First-principles data

Experimentally, W0.5Mo0.5S2 (alloy, P63/mmc) has a band gap of 1.4 eV (photoluminescence at ambient conditions). Calculations on ordered W0.5Mo0.5S2 in P-6m2 with PBE0@PBE yield a calculated band gap Eg of 1.96 eV.
Calculations on K2HgZnAs2 in P-6m2 with PET-OMat-S (machine-learned potential) yield a c44 of 10.59 GPa.
With DFT (LDA), we obtain for calcite-type CrBO3 a largest on-site spin moment of 3.003 Bohr magnetons.
Calculations on ZnO in P42/mnm (at 3 GPa) with DFT-PBEsol yield a softest optical mode frequency at q = 0 (negative if unstable) of 18.78 1/cm.
With DFT-PBEsol, we obtain for Pb2SnTiO6 in Amm2 (-1% biaxial strain in the (001) plane) an elastic strain energy of 1.604 meV/atom and an average in-plane normal stress (+ tensile, − compressive) of -1.856 GPa.
Calculations on In2BSbAs2 in Imm2 (-2.25% biaxial strain parallel to (001)) with HSE06@PBE yield a calculated smallest direct gap of 0.809 eV.
With GFN1-xTB (tight binding), we obtain for W2Mo2S3Se5 in P3m1 an average volume per atom of 18.4 Å³/atom.
With DFT (LDA), we obtain for NbMoN2 in Pmm2 an enthalpy of formation of -1.18 eV per atom.
Experimentally, unstrained Ni4B3 (C2/c) has a volume of 8.52 Å³/atom (diffraction). With PET-OMAD-S (machine-learned potential), we obtain for Ni4B3 in C2/c (-1.5% biaxial strain parallel to (100)) an average volume per atom of 8.1 Å³/atom.
Calculations on TaNbCN in P63mc (-0.8% biaxial strain parallel to (0001)) with DFT-PBEsol yield an out-of-plane strain normal to (0001) of 0.554 %.
Calculations on VWO5 in I4mm with DFT (LDA) yield an electronic DOS in a window of about ±0.2 eV centered on the Fermi energy of 0.311 states/eV per atom.
Calculations on ordered Mg0.75Zn0.25O in Pm-3m with MACE-MPA-0 (machine-learned potential) yield a G_VRH of 99.90 GPa, a polycrystalline Young's modulus (Hill) of 247.1 GPa and a structural energy difference relative to the R-3m form of -6.78 meV/atom.
With PW91, we obtain for Co2Ir in I4/mmm (at a pressure of 10 GPa) an electronic DOS in a window of about ±0.4 eV centered on the Fermi energy of 1.404 states/eV per atom and a largest on-site spin moment of 1.387 Bohr magnetons.
Calculations on PdTe in P42/m with DFT-r2SCAN yield an electronic DOS in a window of about ±0.4 eV centered on the Fermi energy of 0.242 states/eV per atom.
Calculations on ordered Sn0.5Ge0.5O2 in I-4m2 (+2.4% strain along [001], no Poisson relaxation) with PET-OMAD-S (machine-learned potential) yield an elastic strain energy of 4.855 meV/atom and a stress along the uniaxial loading direction (positive for tension) of 5.256 GPa.
In the lab, Se (P3121) shows a highest zone-centre phonon of 233 cm⁻¹ (trigonal, vibrational spectroscopy). Calculations on Se in P3121 with PBE+D3(BJ) (remark: without LO-TO splitting) yield a highest-frequency Γ mode without LO–TO splitting of 203 1/cm.